Simulation summary

[r²SCAN] Br3Cd3Sb (space group Pm): unit cell dimension a = 7.361 Å, lattice constant b = 4.777 Å, c lattice constant = 7.365 Å, D_calc = 4.548 g/cm^3, mean nearest-neighbour (NN) spacing = 2.701 Å, lattice angle β of the conventional cell = 99.96 degrees
[PBEsol] L21 Co2FeGe: unit cell dimension a = 5.666 Å, D_calc = 8.998 g/cm^3, mean nearest-neighbour (NN) spacing = 2.453 Å [measured: a = 5.743 Å]
[PBEsol] C6FeMnN6Rb2 (space group Fm-3m): unit cell dimension a = 9.892 Å, D_calc = 3.004 g/cm^3, mean nearest-neighbour (NN) spacing = 1.562 Å, shortest Mn–neighbor distance in the first coordination shell = 1.906 Å, maximum distance from Mn to its first-shell neighbors = 1.906 Å
[r²SCAN] Ba2PtCuSb2 (space group P-6m2), +1.5% biaxial strain in the (0001) plane: unit cell dimension a = 4.638 Å, c lattice constant = 9.737 Å, D_calc = 7.111 g/cm^3, mean nearest-neighbour (NN) spacing = 2.984 Å, shortest Cu–neighbor distance in the first coordination shell = 2.678 Å, maximum distance from Cu to its first-shell neighbors = 2.678 Å
[HSE06+D3] CI2Sc2 (space group P-3m1), (0001) plane strained biaxially by -1.5%: unit cell dimension a = 3.578 Å, c lattice constant = 10.24 Å, D_calc = 5.203 g/cm^3, mean nearest-neighbour (NN) spacing = 2.594 Å, shortest Sc–neighbor distance in the first coordination shell = 2.382 Å, maximum distance from Sc to its first-shell neighbors = 2.382 Å
[r²SCAN] Co7Rh (space group P-6m2), (11-20) plane strained biaxially by -2.4%: unit cell dimension a = 5.010 Å, c lattice constant = 3.962 Å, D_calc = 9.615 g/cm^3, mean nearest-neighbour (NN) spacing = 2.428 Å, shortest Rh–neighbor distance in the first coordination shell = 2.482 Å, maximum distance from Rh to its first-shell neighbors = 2.636 Å
[r²SCAN] ordered In0.8Al0.2P0.8Sb0.2 (space group Imm2), (001) plane strained biaxially by -3%: unit cell dimension a = 4.076 Å, lattice constant b = 4.076 Å, c lattice constant = 30.64 Å, D_calc = 4.775 g/cm^3, mean nearest-neighbour (NN) spacing = 2.518 Å, shortest Al–neighbor distance in the first coordination shell = 2.401 Å
[r²SCAN+D3(BJ)] MoNbSe4 (space group P-3m1), uniaxially strained by -1% along [11-20]: unit cell dimension a = 3.378 Å, c lattice constant = 25.83 Å, D_calc = 6.609 g/cm^3, mean nearest-neighbour (NN) spacing = 2.556 Å, shortest Mo–neighbor distance in the first coordination shell = 2.536 Å, maximum distance from Mo to its first-shell neighbors = 2.546 Å
[r²SCAN+rVV10] C12O12Ru4S4 (space group I-43m): unit cell dimension a = 9.979 Å, D_calc = 2.903 g/cm^3, mean nearest-neighbour (NN) spacing = 1.402 Å
[r²SCAN+D3(BJ)] ordered ZrPtSe2.5Te1.5 (space group P3m1): unit cell dimension a = 3.857 Å, c lattice constant = 23.25 Å, D_calc = 7.485 g/cm^3, mean nearest-neighbour (NN) spacing = 2.660 Å, shortest Pt–neighbor distance in the first coordination shell = 2.564 Å, maximum distance from Pt to its first-shell neighbors = 2.642 Å
[r²SCAN] CdIn5Pd2 (space group Amm2): unit cell dimension a = 8.743 Å, lattice constant b = 4.005 Å, c lattice constant = 9.802 Å, D_calc = 8.702 g/cm^3, mean nearest-neighbour (NN) spacing = 2.795 Å, shortest Cd–neighbor distance in the first coordination shell = 2.809 Å
[r²SCAN] NbNi (space group Pmma), -1.2% uniaxial strain along [001]: unit cell dimension a = 4.389 Å, lattice constant b = 2.710 Å, c lattice constant = 4.706 Å, D_calc = 8.995 g/cm^3, mean nearest-neighbour (NN) spacing = 2.605 Å, shortest Ni–neighbor distance in the first coordination shell = 2.605 Å
[HSE06] Pb2S5Zn3 (space group R3m), under 6 GPa pressure: unit cell dimension a = 3.790 Å, c lattice constant = 54.69 Å, D_calc = 5.644 g/cm^3, mean nearest-neighbour (NN) spacing = 2.378 Å, shortest Zn–neighbor distance in the first coordination shell = 2.274 Å, maximum distance from Zn to its first-shell neighbors = 2.377 Å
[HSE06+D3] C8H8ClNO6 (space group P-1), at 6 GPa: unit cell dimension a = 4.549 Å, lattice constant b = 7.803 Å, c lattice constant = 11.53 Å, D_calc = 2.118 g/cm^3, mean nearest-neighbour (NN) spacing = 1.161 Å, shortest H–neighbor distance in the first coordination shell = 0.987 Å
[PBEsol] IrMoSi (space group P-62m): unit cell dimension a = 6.169 Å, c lattice constant = 3.839 Å, D_calc = 12.45 g/cm^3, mean nearest-neighbour (NN) spacing = 2.415 Å
[PBEsol] MoCrPt6 (space group P4/mmm): unit cell dimension a = 3.894 Å, c lattice constant = 7.798 Å, D_calc = 18.51 g/cm^3, mean nearest-neighbour (NN) spacing = 2.745 Å, shortest Pt–neighbor distance in the first coordination shell = 2.743 Å, maximum distance from Pt to its first-shell neighbors = 2.768 Å
[r²SCAN] ordered Hg0.75Zn0.25S0.5Se0.5 (space group Cmm2), uniaxially strained by -1% along [100]: unit cell dimension a = 8.257 Å, lattice constant b = 8.418 Å, c lattice constant = 5.963 Å, D_calc = 7.125 g/cm^3, mean nearest-neighbour (NN) spacing = 2.466 Å, shortest Zn–neighbor distance in the first coordination shell = 2.339 Å
[PBEsol] Co5Ga4Mn (space group P4/mmm): unit cell dimension a = 2.844 Å, c lattice constant = 14.11 Å, D_calc = 9.151 g/cm^3, mean nearest-neighbour (NN) spacing = 2.448 Å
[r²SCAN+D3(BJ)] VS2 (space group P63mc): unit cell dimension a = 3.172 Å, c lattice constant = 11.72 Å, D_calc = 3.740 g/cm^3, mean nearest-neighbour (NN) spacing = 2.335 Å
[r²SCAN] CoCu8Ti7 (space group Pmm2), uniaxially strained by -3% along [001]: unit cell dimension a = 3.131 Å, lattice constant b = 12.35 Å, c lattice constant = 5.646 Å, D_calc = 6.867 g/cm^3, mean nearest-neighbour (NN) spacing = 2.527 Å, shortest Co–neighbor distance in the first coordination shell = 2.450 Å
[r²SCAN] Sb4SSeTe4, sheet, +2% uniaxial strain along a shortest lattice vector: unit cell dimension a = 4.257 Å, lattice constant b = 7.220 Å, mean nearest-neighbour (NN) spacing = 2.880 Å, out-of-plane distance between the outermost atoms = 7.266 Å, shortest Te–neighbor distance in the first coordination shell = 2.935 Å, maximum distance from Te to its first-shell neighbors = 3.299 Å
[r²SCAN] ordered Al0.5Ga0.5 (space group R-3m), (0001) plane strained biaxially by -0.5%: unit cell dimension a = 2.916 Å, maximum distance from Ga to its first-shell neighbors = 2.916 Å
[r²SCAN] As2Hg4Sr (space group R-3m), uniaxially strained by -2.4% along [11-20]: unit cell dimension a = 5.071 Å, c lattice constant = 24.58 Å, D_calc = 9.680 g/cm^3, mean nearest-neighbour (NN) spacing = 2.925 Å, shortest As–neighbor distance in the first coordination shell = 2.838 Å, maximum distance from As to its first-shell neighbors = 3.620 Å
[r²SCAN+rVV10] Br6CoPt (space group C2/m), in the ferromagnetic phase: unit cell dimension a = 6.410 Å, lattice constant b = 11.08 Å, c lattice constant = 6.321 Å, D_calc = 5.431 g/cm^3, mean nearest-neighbour (NN) spacing = 2.493 Å, lattice angle β of the conventional cell = 92.80 degrees
[PBEsol] Ag7Cu (space group I4/mmm): unit cell dimension a = 4.022 Å, c lattice constant = 15.86 Å, D_calc = 10.60 g/cm^3, mean nearest-neighbour (NN) spacing = 2.795 Å
[r²SCAN+rVV10] Sb2SnTe4 (space group R-3m), under 3 GPa pressure: unit cell dimension a = 4.269 Å, c lattice constant = 40.56 Å, D_calc = 6.792 g/cm^3, mean nearest-neighbour (NN) spacing = 3.023 Å, shortest Sn–neighbor distance in the first coordination shell = 3.084 Å, maximum distance from Sn to its first-shell neighbors = 3.084 Å [measured: Sb2SnTe4 (R-3m) at ambient pressure: a = 4.296, c = 41.542 Å (powder X-ray diffraction at room temperature); Sb2SnTe4 (trigonal, R-3m) at ambient pressure: density 6.493 g/cm³ (calculated from lattice parameters)]
[r²SCAN] Ba2Ir3Pt (space group R-3m): unit cell dimension a = 5.528 Å, c lattice constant = 13.98 Å, D_calc = 14.10 g/cm^3, mean nearest-neighbour (NN) spacing = 2.935 Å
[r²SCAN] Al6ScY2Zn6 (space group Fmmm): unit cell dimension a = 5.685 Å, lattice constant b = 11.00 Å, c lattice constant = 17.07 Å, D_calc = 4.837 g/cm^3, mean nearest-neighbour (NN) spacing = 2.576 Å, shortest Y–neighbor distance in the first coordination shell = 3.077 Å
[r²SCAN+D3(BJ)] C20H10N2 (space group P-1): unit cell dimension a = 3.769 Å, lattice constant b = 12.64 Å, c lattice constant = 13.42 Å, D_calc = 1.452 g/cm^3, mean nearest-neighbour (NN) spacing = 1.171 Å, shortest C–neighbor distance in the first coordination shell = 1.081 Å [measured: a = 3.79, b = 12.861, c = 13.503 Å (100 K, X-ray diffraction, on the paper's own axes)]
[r²SCAN] InNi2Ti2 (space group P4/mbm): unit cell dimension a = 6.931 Å, c lattice constant = 3.075 Å, D_calc = 7.374 g/cm^3, mean nearest-neighbour (NN) spacing = 2.554 Å
[HSE06] As3Ga7N2P2 (space group Cm): unit cell dimension a = 12.31 Å, lattice constant b = 3.748 Å, c lattice constant = 11.16 Å, D_calc = 5.198 g/cm^3, mean nearest-neighbour (NN) spacing = 2.202 Å, lattice angle β of the conventional cell = 94.94 degrees
[HSE06] ordered Sc0.375Ga0.125Al0.5N (space group Cm), (010) plane strained biaxially by +1%: unit cell dimension a = 21.25 Å, lattice constant b = 3.240 Å, c lattice constant = 5.811 Å, D_calc = 3.663 g/cm^3, mean nearest-neighbour (NN) spacing = 1.939 Å, shortest Ga–neighbor distance in the first coordination shell = 1.923 Å